How well do first-principles methods describe CH5B9Br5Cs (P4/nmm)?

Volume. Calculations give 17.36 Å³/atom with r²SCAN+rVV10. Measurements give 17.73 Å³/atom (150 K, diffraction).